DFT results

When ordered Hf0.75Zr0.25N (P-6m2) is calculated with PBEsol, the volume per atom is 12 A^3/atom.

When 3C-CSi (F-43m) (under biaxial strain of -2.4% in the (001) plane) is calculated with PBEsol, the volume per atom is 10 A^3/atom. Measurements on unstrained CSi (F-43m) find a volume of 10.35 Å³/atom (diffraction).

When D022 Al3Nb is calculated with r²SCAN, the volume per atom is 16 A^3/atom.

We ran PBEsol on white tin (Sn) (4.5 GPa) and found that its volume per atom is 25 A^3/atom. Measurements on Sn (I41/amd) at ambient pressure find a volume of 27.05 Å³/atom (diffraction).

We ran r²SCAN on Cu2IrRh (P3m1) and found that its volume per atom is 13 A^3/atom.

We ran PBEsol on A15 SiV3 (Pm-3n) and found that its volume per atom is 13 A^3/atom. Measurements on it find a volume of 13.30 Å³/atom (diffraction).

When Zr3Al (Pm-3m) is calculated with EAM (force field), the volume per atom is 22 A^3/atom. When Zr3Al (Pm-3m) is measured, the volume is 21.18 Å³/atom (diffraction).

We ran PBEsol on RuTaAl2 (I4/mmm) and found that its volume per atom is 15 A^3/atom.